Simulation summary

PBEsol+D3 run on RbTlS in P3m1 finished: volume = 32.8 Å³/atom
r2SCAN+rVV10 run on ordered SnS₀.₅Te₀.₅ in No. 31 finished: volume = 28.7 Å³/atom
HSE06 run on Ga₃Rh₆Zr₂Hf in No. 71, under 2.5 GPa pressure finished: volume = 15.2 Å³/atom
r2SCAN+D3(BJ)-ATM run on TaHfScO₆ in No. 102 finished: volume = 12.0 Å³/atom
MACE-MPA-0+D3(BJ) (machine-learned potential) run on PtSeSO₈ in No. 8 finished: volume = 14.9 Å³/atom
PBEsol run on Rb2PbCd2Se4 in C2/m, +3% uniaxial strain along [010] finished: volume = 30.7 Å³/atom
PBEsol run on ordered Si₀.₅Ge₀.₅ in No. 51 finished: volume = 21.3 Å³/atom
PBEsol run on Ru₂ZnMo₃V₆ in No. 71 finished: volume = 13.6 Å³/atom
MACE-MPA-0 (machine-learned potential) run on ordered Ba₀.₅Sr₀.₅AgGa₃ in No. 38 finished: volume = 22.9 Å³/atom
HSE06 run on orthorhombic SnWO₄, biaxially strained by +2.25% in the (100) plane finished: volume = 14.3 Å³/atom [experimental value: unstrained SnWO4 (Pnna): volume 13.65 Å³/atom (diffraction)]
HSEsol run on delafossite AgInO2 in R-3m, +2.4% uniaxial strain along [1-100] finished: volume = 14.5 Å³/atom [experimental value: unstrained AgInO2 (R-3m): volume 14.63 Å³/atom (diffraction)]
MS1 run on RuV₂Ti in No. 216 finished: volume = 13.9 Å³/atom
PBEsol run on HfSn₂GeAs₄ in No. 8 finished: volume = 28.0 Å³/atom
Tersoff (force field) run on 15R-silicon carbide, biaxially strained by +0.8% in the (112̄0) plane finished: volume = 10.2 Å³/atom [experimental value: unstrained SiC (P3m1): volume 10.35 Å³/atom (diffraction)]
HSE06 run on Tl₂VF₄ in No. 139, biaxially strained by +2.4% in the (001) plane finished: volume = 18.2 Å³/atom
HSE06 run on Al₂V₂Zr in No. 127 finished: volume = 15.9 Å³/atom